{"formula": "Cu2Ga2Se3S", "sg": "C2", "case": "at 4 GPa", "experiment": "CuGaS0.5Se1.5 (alloy, I-42d) at ambient pressure: band gap 1.87 eV (experimental value quoted from Samanta)", "xc": "HSE06 hybrid DFT", "calculated minimum direct band gap [eV]": 1.795}
{"formula": "Ni2In3", "sg": "P-3m1", "case": "uniaxial strain ∥ [11-20]: -1.6%", "xc": "DFT (PBEsol)", "remark": "without LO-TO splitting", "highest optical phonon frequency at Γ [cm⁻¹]": 210}
{"formula": "Mn2Bi", "sg": "P4/nmm", "xc": "r2SCAN meta-GGA", "remark": "not the ground state; doubtful: two programs disagree under PBEsol", "formation enthalpy [eV/atom]": 0.1}
{"formula": "LaPd2Ga", "sg": "P63/mmc", "case": "at the lattice parameters of ScPd2Ga", "xc": "DFT (PBEsol)", "density of electronic states g(E) within roughly 0.2 eV on either side of the Fermi level [states/eV per atom]": 0.450}
{"formula": "GeSb2S4", "sg": "R-3m", "xc": "rVV10", "stiffness matrix element C13 [GPa]": 23.25, "stiffness matrix element C33 [GPa]": 49.37, "stiffness matrix element C44 [GPa]": 23.21, "Hill-averaged Poisson ratio": 0.244}
{"formula": "MgYAu2", "sg": "P4/mmm", "xc": "HSEsol", "calculated band gap Eg [eV]": 0.0}
{"formula": "SbBPAs", "sg": "Pmm2", "xc": "r2SCAN meta-GGA", "mass density [g cm⁻³]": 4.548, "⟨dNN⟩ [angstrom]": 2.125, "a-axis lattice constant [angstrom]": 3.132, "b [angstrom]": 3.539, "c [angstrom]": 7.853, "average distance from the Sb site to its 4 nearest neighbors [angstrom]": 2.832}
{"formula": "Na2CdPb", "sg": "F-43m", "xc": "PET-OMAD-S (machine-learned potential)", "B0 [GPa]": 26}
{"formula": "Mg2Y2CuAu3", "sg": "I4mm", "xc": "HSE06 hybrid DFT", "B0 [GPa]": 76}
{"formula": "AgAuCuSbSe4", "sg": "P222", "xc": "DFT (PBEsol)", "calculated band gap Eg [eV]": 0.0}
{"formula": "AuCu2Al", "sg": "Pmmm", "xc": "PET-MAD-S 1.6 (machine-learned potential)", "B0 [GPa]": 126}
{"formula": "Ga4NP2Sb", "sg": "Pmm2", "xc": "r²SCAN+D3(BJ)+SOC", "calculated band gap Eg [eV]": 0.0}
{"formula": "MgZn3O4", "sg": "P3m1", "case": "uniaxial strain ∥ [0001]: +0.75%", "experiment": "Mg0.25Zn0.75O (alloy, wurtzite, P63mc): band gap 3.8 eV (film, 300 K, optical absorption)", "xc": "PBE0", "calculated minimum direct band gap [eV]": 3.604}
{"formula": "Cu2SnSb", "sg": "R-3m", "xc": "WC", "calculated band gap Eg [eV]": 0.0}
{"formula": "BaCu2AlS4", "sg": "I-42m", "xc": "r2SCAN meta-GGA", "V/N [A^3/atom]": 21}
{"formula": "Cs2AuBr", "sg": "Fm-3m", "xc": "vdW-DF3-opt2", "lowest q = 0 optical phonon frequency ν_opt (minus sign if imaginary) [cm⁻¹]": 51.16}